- rock-salt cadmium(II) selenide, at 2 GPa: DFT (LDA) (remark: without LO-TO splitting) highest zone-center phonon 119 cm⁻¹; vs lab value: CdSe (wurtzite, P63mc) at ambient pressure: zone-centre TO phonon 166.5 cm⁻¹ (single crystal, A1)
- TiTa2Nb3 intermetallic [P4/mmm, no. 123], +3% [110] uniaxial strain: DFT-HSE06 (remark: without LO-TO splitting) highest zone-center phonon 211 cm⁻¹
- Ni5Al3 intermetallic [Cmmm, no. 65], (100)-plane biaxial strain: +1%: PET-OMat-S (machine-learned potential) (remark: without LO-TO splitting) highest zone-center phonon 392 cm⁻¹
- Al2Ga3BAs6 [P3m1, no. 156]: PET-OMAD-S (machine-learned potential) (remark: without LO-TO splitting) highest zone-center phonon 620 cm⁻¹
- strontium dioxide (SrO2) [Cmcm, no. 63], -3% [100] uniaxial strain: DFT (LDA) (remark: without LO-TO splitting) highest zone-center phonon 927 cm⁻¹; vs lab value: unstrained SrO2 (I4/mmm): highest zone-centre phonon 865 cm⁻¹ (powder, Raman)
- Sc2Rb2F4Br3Cl [I4mm, no. 107], (001)-plane biaxial strain: -1.5%: DFT-PBEsol (remark: without LO-TO splitting) highest zone-center phonon 603 cm⁻¹
- TiK2Cl2I4 [C2/m, no. 12]: DFT-HSE06 (remark: without LO-TO splitting) highest zone-center phonon 364 cm⁻¹
- YZn2Al [Amm2]: PET-OMat-S (machine-learned potential) (remark: without LO-TO splitting) highest zone-center phonon 348 cm⁻¹
- ZrGeSb [P4/nmm, no. 129], +1% [001] uniaxial strain: SevenNet-l3i5 (machine-learned potential) (remark: without LO-TO splitting) highest zone-center phonon 170 cm⁻¹
- lanthanum sodium oxide LaNaO2 [R-3m, no. 166]: DFT-PBEsol (remark: without LO-TO splitting) highest zone-center phonon 477 cm⁻¹
- PtSSe [C2/m, no. 12]: optPBE-vdW (remark: without LO-TO splitting) highest zone-center phonon 312 cm⁻¹
- lanthanum nickel platinum silicide La4NiPt3Si4 [C2, no. 5]: DFT-r2SCAN (remark: without LO-TO splitting) highest zone-center phonon 325 cm⁻¹
- epsilon1-Cu3Ge [Pmmn], +0.75% biaxial strain in the (001) plane: PET-OMat-S (machine-learned potential) (remark: without LO-TO splitting) highest zone-center phonon 228 cm⁻¹
- Ti3ZnAl2 intermetallic [P4/mmm, no. 123]: DFT-HSE06 (remark: without LO-TO splitting) highest zone-center phonon 308 cm⁻¹
- MoSbBi [I4/mmm, no. 139], at 2 GPa: r2SCAN+D3(BJ) (remark: without LO-TO splitting) highest zone-center phonon 255 cm⁻¹
- ZrIrZnIn [F-43m]: DFT-r2SCAN (remark: without LO-TO splitting) highest zone-center phonon 193 cm⁻¹
- Sn2GeSi [Pmm2, no. 25]: SevenNet-0 (machine-learned potential) (remark: doubtful: it relaxed to a cell whose proportions differ from the given one's by over 8%; without LO-TO splitting) highest zone-center phonon 340 cm⁻¹
- CsInO2 [R-3m]: PBEsol+D3 (remark: without LO-TO splitting) highest zone-center phonon 464 cm⁻¹
- Ga2B4As3Sb3 [P3m1], -1% biaxial strain in the (0001) plane: DFT-PBEsol (remark: without LO-TO splitting) highest zone-center phonon 651 cm⁻¹
- magnesium cadmium telluride Mg2Cd5Te7 [R3m, no. 160]: DFT-PBEsol (remark: without LO-TO splitting) highest zone-center phonon 270 cm⁻¹
- Ag3AsSe4 [P-43m, no. 215], (111)-plane biaxial strain: -2.4%: DFT-PBEsol (remark: without LO-TO splitting) highest zone-center phonon 228 cm⁻¹
- CdCN2 [R-3m], +2.4% shear strain between [11-20] and [1-100]: PET-OMAD-S (machine-learned potential) (remark: without LO-TO splitting) highest zone-center phonon 2032 cm⁻¹
- InGa2Al2N5 [Cm]: DFT-PBEsol (remark: without LO-TO splitting) highest zone-center phonon 737 cm⁻¹
- TiCu2Al intermetallic [Fm-3m, no. 225]: DFT (LDA) (remark: without LO-TO splitting) highest zone-center phonon 300 cm⁻¹